Crystal & Symmetry & Case & Method & Calculated smallest valence-to-conduction band gap at the same k-point [eV] & measured \\
\hline
AgSbS2 & Pnma & (100) surface, 15.4 Å film & HISS & 1.831 & bulk AgSbS2 (miargyrite, monoclinic, Cc): band gap = 1.72 eV (powder, diffuse reflectance spectroscopy) \\
BeCs2O2 & C2/m & - & hybrid DFT (HSE06) & 3.837 & - \\
Pb3Sn2Se2Te3 & C2/m & (100) surface, 12.8 Å film & rSCAN & 0.562 & - \\
Al2SiSe & I-42d & (110) surface, 4.0 Å film & MS-PBEl & 1.719 & - \\
ordered InTe0.5Se0.5 & Cm & 2D form, 4 layers & MGGAC & 2.126 & - \\
PbCd2STe2 & P3m1 & (11-20) surface, 7.0 Å film & TASK & 2.701 & - \\
ordered Ga0.6Al0.4P & Imm2 & (100) surface, 7.7 Å film & HISS & 2.351 & - \\
In6TeS3Se2 & Cm & 2D form, 2 layers & PBE0@PBE & 2.462 & - \\